{"formula": "monoclinic CaRu2S2O4", "sg": "C2", "xc": "PBEsol", "remark": "doubtful", "calculated energy gap [eV]": 0.00}
{"formula": "orthorhombic TaNbAs2", "sg": "Imm2", "xc": "PBEsol", "modulus of rigidity (Hill average) [GPa]": 98.33, "modulus of elasticity (Hill average) [GPa]": 250.5, "Poisson's ratio (Voigt–Reuss–Hill average)": 0.274, "longitudinal sound velocity v_l (polycrystalline) [km/s]": 5.541, "transverse elastic wave velocity in the polycrystal [km/s]": 3.093, "Debye temperature (elastic) [K]": 397.9}
{"formula": "rhombohedral Hf2PTe2", "sg": "R-3m", "case": "in the Hf2PSe2 lattice", "xc": "r2SCAN+D3(BJ)", "remark": "without LO-TO splitting", "ω_max(Γ) [cm^-1]": 380}
{"formula": "ScAlN2", "sg": "P3m1", "case": "+1% biaxial strain in the (11-20) plane", "xc": "PBEsol", "volume per atom [A^3/atom]": 12.4}
{"formula": "ZnMnP", "sg": "P4/nmm", "xc": "r²SCAN", "density of states N(E) averaged over approximately E_F ± 0.2 eV [states/eV per atom]": 0.405, "spin polarization near E_F [%]": 53.98, "maximum site-projected spin moment [Bohr magnetons]": 2.461}
{"formula": "monoclinic Al2In2NP3", "sg": "Cm", "xc": "GFN1-xTB (tight binding)", "highest zone-center phonon frequency of the computed cell [cm^-1]": 426.4, "mixing energy relative to In4NP3 and Al4NP3 in the Cm structure [meV atom⁻¹]": -184.1}
{"formula": "tetragonal Y2SiTe", "sg": "I4_1/amd", "xc": "LAK", "density of states N(E) averaged over approximately E_F ± 0.2 eV [states/eV per atom]": 0.105}
{"formula": "tetragonal Cs3RbTe2", "sg": "P-4m2", "xc": "HSE06", "compression modulus [GPa]": 11}
{"formula": "hexagonal Ti6Si2C", "sg": "P-62m", "xc": "MACE-MPA-0 (machine-learned potential)", "remark": "without LO-TO splitting", "ω_max(Γ) [cm^-1]": 320}
{"formula": "orthorhombic GdIr3Pt2", "sg": "Cmmm", "xc": "HISS", "magnetic moment per atom [μ_B/atom]": 1.11}
{"formula": "cubic HfAg2In", "sg": "Fm-3m", "xc": "r²SCAN", "density of states N(E) averaged over approximately E_F ± 0.2 eV [states/eV per atom]": 0.335, "mean Fermi velocity ⟨v_F⟩ [10⁵ m/s]": 7.456, "ħω_p (directional average) [eV]": 5.219, "direction-averaged ρλ [10⁻¹⁶ Ω m²]": 13.97}
{"formula": "C40 VSi2", "sg": "P6_222", "xc": "SevenNet-l3i5 (machine-learned potential)", "volume per atom [A^3/atom]": 12.8, "experimental value": "volume 12.82 Å³/atom (diffraction)"}